Simulation summary

DFT-PBE predicts that ScNbFe4 [P-6m2] (at 7.5 GPa) has a theoretical band gap of 0.00 eV.

DFT (LDA) gives CuGaI4 [I-4] (+0.75% biaxial strain in the (001) plane) (remark: doubtful) a mean electron effective mass of 0.82 m_e.

DFT-r2SCAN predicts that HfZr₃Si₈ [Amm2] has a volume of 16.6 Å³/atom.

DFT (LDA) predicts that GeSiCSn [P3m1] (uniaxial strain ∥ [0001]: +3.6%, transverse dimensions constant) has a density of states within about 0.2 eV of the Fermi level of 0.109 states/eV per atom.

PET-OMat-S (machine-learned potential) predicts that Ge₂SnS₂Te [Imm2] has a lowest optical phonon at the zone centre (negative if imaginary) of -136.5 cm⁻¹.

DFT (LDA) gives alpha-BeBr₂ a mean electron effective mass of 0.29 m_e.

DFT (LDA) predicts that InGaSbCl [P3m1] (at 3 GPa) has a density of states within about 0.2 eV of the Fermi level of 0.352 states/eV per atom.

When Al2SiO5 (P-1) at ambient pressure is measured, the volume is 9.19 Å³/atom (diffraction). DFT-r2SCAN gives kyanite (Al2SiO5) [P-1] (at 4.5 GPa) a volume of 9.0 Å³/atom.

r2SCAN+D3(BJ) predicts that Ca₅Ge₃H [I4/mcm] (remark: doubtful) has a density of states within about 0.4 eV of the Fermi level of 0.418 states/eV per atom.

PBE0 gives Cd6SSe5 [Cm] a theoretical band gap of 2.19 eV.

r2SCAN+D3(BJ) gives Ga₂S₂Te [I4₁md] (+1.2% equibiaxial strain in (001)) a theoretical smallest direct gap of 2.639 eV.

PET-MAD-S 1.6 (machine-learned potential) predicts that Zn2C [Fm-3m] has a bulk modulus of 151 GPa.